Computed values

rVV10 gives C2H6Zn (P21/c) (at 1 GPa) an atomic volume of 8.9 Å³ per atom. When C2H6Zn (P21/c) at ambient pressure is measured, the volume is 10.61 Å³/atom (150 K, diffraction).
EAM (force field) predicts that rhombohedral WPt3 (R-3m) has an atomic volume of 15.5 Å³ per atom.
MACE-MPA-0 (machine-learned potential) gives tetragonal Na5CoSeO2 (P4/mmm) an atomic volume of 19.9 Å³ per atom.
MACE-MPA-0 (machine-learned potential) gives tetragonal Na4SO5 (I4) an atomic volume of 12.5 Å³ per atom.